Computed values

ordered Mg0.25Hg0.75S in P-43m was studied in HSE06 hybrid DFT, where its calculated least direct gap equals 1.37 eV and its calculated band gap with spin-orbit coupling equals 1.36 eV.
Within r2SCAN+rVV10, a (110)-oriented Zr2TiO6 surface in P4_2/mnm is found to have a surface energy of 1.04 J/m2.
Within r2SCAN meta-GGA, In8(BF6)(AsF6)7 in R-3 is found to have a volume of 14.5 Å³/atom.
MoAs2O7 in P2_1/c was studied in r2SCAN+U+rVV10, where its bulk modulus equals 31 GPa.
ScHf5N5 in C2/m was studied in r2SCAN+rVV10, where its elongation of the equilibrium shape equals 1.01, its flatness of the equilibrium shape equals 1.02, its share of the equilibrium shape on its main form of face equals 32 %, its mean surface energy of the equilibrium shape equals 2.04 J/m², its formation energy of a 5 nm particle equals -1.665 eV per atom and its sphericity of the equilibrium shape equals 0.83.
The (001) surface of Lu3CoC4 in Immm was studied in r2SCAN meta-GGA, where its surface energy equals 1.74 J/m2.
InB3O6 in Ibam was studied in the study of doping limits (r2SCAN, against HSE06's band edges), where its n-type doping limit below the conduction-band bottom equals -0.04 eV.
La2MgNbO6 in P2_1/c was studied in r2SCAN meta-GGA, where its density equals 6.35 g/cm³, its energy above competing phases equals 32 meV/atom and its cohesive energy equals 6.64 eV/atom.
ZrNiGe2 in P4/nmm was studied in DFT (PBEsol), where its shear modulus equals 78 GPa and its Young's modulus equals 196 GPa.
Zr2Ir in I4/mcm was studied in r2SCAN+rVV10, where its bulk modulus equals 142 GPa.
Cu2Au5In in I4/mmm was studied in r2SCAN meta-GGA, where its bulk modulus equals 142 GPa.
In7SbSe20 in Cm was studied in HSE06 hybrid DFT, where its calculated band gap equals 1.34 eV.
CuSn4S8 in F-43m was studied in r2SCAN+rVV10, where its elongation of the equilibrium shape equals 1, its flatness of the equilibrium shape equals 1, its share of the equilibrium shape on its main form of face equals 100 %, its mean surface energy of the equilibrium shape equals 0.213 J/m², its formation energy of a 5 nm particle equals -0.447 eV per atom and its sphericity of the equilibrium shape equals 0.85.
Within r2SCAN meta-GGA, a neutral Zn vacancy defect in BaZnSnS4 in Fdd2 is found to have a change of the net moment by a vacancy of 0.00 μB.
Li3TlCl6 in C2/m was studied in r2SCAN meta-GGA, where its hole self-trapping energy equals 1.165 eV and its depth of the self-trapped hole's level equals 2.88 eV.
Within r2SCAN meta-GGA, the (331) surface of Nb2ReOs in Fm-3m is found to have a surface energy of 2.85 J/m2.
RbPbAsO4 in Pnma was studied in r2SCAN meta-GGA, where its formation energy equals -1.64 eV/atom.
Within r2SCAN meta-GGA, YIr2Si2 in I4/mmm is found to have a shear modulus of 115 GPa and a Young's modulus of 287 GPa.
Within r2SCAN meta-GGA, a (111)-oriented AuAsN2 surface in I-42d (remark: perhaps lowered by a distortion) is found to have a surface energy of 0.27 J/m2.
V5Si3 in I4/mcm was studied in DFT (PBEsol), where its volume equals 12.7 Å³/atom. As measured, V5Si3 (I4/mcm) has a volume of 13.21 Å³/atom (diffraction).
Within r2SCAN meta-GGA, MgPd4Au4 in I4/mmm is found to have a net magnetic moment of 0.00 μB/atom.
Within r2SCAN meta-GGA, CoGe53 in F-43m is found to have a bulk modulus of 71 GPa.
Within the study of doping limits (r2SCAN, against HSE06's band edges), MgZrO3 in R3c is found to have a n-type doping limit below the conduction-band bottom of 0.99 eV and a p-type doping limit above the valence-band top of 2.22 eV.
melilite-type Ca2MgGe2O7 was studied in r2SCAN meta-GGA, where its net magnetic moment equals 0.00 μB/atom.
La3CuSiS7 in P6_3 was studied in HSE06 hybrid DFT, where its calculated least direct gap equals 2.82 eV and its calculated band gap with spin-orbit coupling equals 2.66 eV.
Within r2SCAN meta-GGA, ZrNiAu in I4mm is found to have a density of 11.60 g/cm³, an energy above competing phases of 39 meV/atom, a cohesive energy of 5.11 eV/atom and a states at Fermi level of 0.39 per eV per atom.
Within r2SCAN meta-GGA, MgSnP2 in I-42d is found to have a density of 3.40 g/cm³, an energy above competing phases of -10 meV/atom and a cohesive energy of 3.35 eV/atom.
Within the study of adsorption in HSE06 (starting from r2SCAN+rVV10's structures), a (010)-oriented InAsS3 surface in Cmc2_1 is found to have an adsorption energy of H by HSE06 of 0.89 eV.
Within HSE06 hybrid DFT, Ag2HgSnTe2S2 in P1 is found to have a calculated least direct gap of 0.77 eV and a calculated band gap with spin-orbit coupling of 0.68 eV.
Within r2SCAN+rVV10, a (10-11)-oriented Ag3Sb4Te8 surface in R-3m is found to have a surface energy of 0.42 J/m2.
a (10-2)-oriented Na3GaS3 surface in P2_1/c (another cut) was studied in r2SCAN meta-GGA, where its surface energy equals 0.38 J/m2.
Cu16Zn7Sn8VS32 in P1 was studied in r2SCAN meta-GGA, where its volume equals 19.9 Å³/atom.